Simulation summary

1. rock-salt NaBr (Fm-3m), ε_biax = +4.5% in the (001) plane, all other strains zero: GW (G0W0 from PBE) theoretical band gap 6.30 eV [experiment: unstrained NaBr (Fm-3m): band gap 7.1 eV]
2. HfSeO, free-standing 2D crystal: HSE06@PBE theoretical band gap 1.93 eV